formula  space group  case  method  remark  result  lab value
rhombohedral Al10 O16 Zn1  R3m, rhombohedral  -  BSE on r2SCAN  -  oxygen K-edge XANES linear dichroic signal 0.98 Mb; Bethe-Salpeter exciton binding energy Eb of the first O 1s absorption peak -0.3 eV  -
orthorhombic As1 Ni1 Ta1  Pnma, orthorhombic  -  r2SCAN  -  width of the photon-energy range with indefinite permittivity 0.00 eV; CIELAB chroma 3; CIELAB lightness 75; a* value 1; b* component in CIE L*a*b* color space 2; minimum plasma energy over polarizations 2.22 eV  -
tetragonal Ca1 Sb1 Zr1  P4/nmm, tetragonal  -  r2SCAN  -  bulk resistivity at room temperature 27.4 micro-ohm cm  -
orthorhombic SbSeI (antimony selenide iodide)  Pnma, orthorhombic  -  HSE06+D3  with a line 70% as strong at 218 cm⁻¹  ω of the strongest Raman line (ω > 50 cm⁻¹, HSE06) 55.1 cm-1  -
wolframite-type gallium orthotantalate  P2/c, monoclinic  -  r2SCAN+U  -  theoretical density 8.22 g cm⁻³; E_hull (compound itself excluded from the hull) -15 meV atom⁻¹  -
inverse spinel magnesium gallium oxide  Imma, orthorhombic  -  r2SCAN+rVV10  -  bulk modulus B 200 GPa  MgGa2O4 (spinel, Fd-3m): bulk modulus 192 GPa (single crystal, 298 K, derived from measured elastic stiffnesses)
Hf2CN  P4/mmm  -  r2SCAN  -  E_f -1.56 eV per atom  -
delafossite LaCuO2  R-3m, rhombohedral  -  r2SCAN+rVV10  -  E_f -2.50 eV per atom  -
monoclinic Cu1 O3 Ta1  C2/m, monoclinic  -  HSE06, on the structure from r2SCANh, of the electrons alone, at long wavelengths  -  n_HSE06 2.060; HSE06 birefringence 0.125  -
orthorhombic B6 Ta5  Cmmm, orthorhombic  -  r2SCAN  -  rms Fermi velocity 7.00 10⁵ m/s; ωp,a 5.51 eV; ħω_p,b 5.25 eV; plasma energy along the c direction 4.98 eV  -
K3SiF7  P4/mbm  (100) surface  r2SCAN+rVV10  -  E_surf 0.34 J m-2  -
α-tungsten monoboride  I41/amd, tetragonal  -  PBEsol  -  bulk modulus B 362 GPa  bulk modulus 381 GPa (powder, radial X-ray diffraction in a diamond anvil cell to 36 GPa)
Ca2FeAlO5  Ima2  -  derived from displacements and Berry phases for the dielectric response (r2SCAN+U)  -  mean polar phonon frequency 199 cm-1  -
holmium orthoaluminate perovskite  -  -  r2SCAN  -  lattice contribution to the thermal conductivity along a at room temperature (Boltzmann transport, r2SCAN functional) 10.00 W m⁻¹ K⁻¹; lattice thermal cond. κ_latt ∥ b (T = 300 K, r2SCAN, Boltzmann eq.) 12.60 W m⁻¹ K⁻¹; lattice thermal conductivity κL in the c direction at room temperature from the phonon BTE with the r2SCAN functional 11.98 W m⁻¹ K⁻¹; phonon mean free path at 50% cumulative lattice thermal conductivity at room temperature (BTE, r2SCAN) 90.6 nm; lattice contribution to the thermal conductivity at room temperature (directional average, single isotope per element, r2SCAN + BTE) 11.56 W m⁻¹ K⁻¹; fractional four-phonon contribution to the inverse lifetime of heat-carrying phonons at room temperature from Boltzmann transport theory at the r2SCAN level 4.7 %  -
tetragonal ordered MgSn0.5Si0.5N2  I-4, tetragonal  -  HSE06 with spin-orbit coupling, on the junction's k-mesh  -  calculated bandgap of the junction crystal including SOC 3.42 eV  -
tetragonal Mo3 Nb4 Ti1 (1 1 0) surface  P4/mmm, tetragonal  -  r2SCAN  -  E_surf 2.41 J m-2  -